First-principles data

Calculations on AgCs2SbCl6 double perovskite (Fm-3m) (biaxially strained by -1% in the (110) plane) with DFT-PBEsol yield a density of 4.023 g/cm³, a mean distance to the nearest neighbour of 2.838 Å, a shortest distance from Cs to its first shell of neighbours of 3.698 Å, a longest distance from Cs to its first shell of neighbours of 3.778 Å and a strain normal to the (110) plane of 1.128 %. With PBE+rVV10L, we obtain for Ge2BiSb3Se8 (C222) a computed band gap of 0.0 eV. With MACE-MPA-0 (machine-learned potential), we obtain for WCr3N4 (P-6m2) a volume of 9 Å³ per atom. With vdW-DF-cx, we obtain for LaGaO3 (Imma) a computed band gap of 3.3 eV. When LaGaO3 (Pnma) is measured, the band gap is 4.4 eV.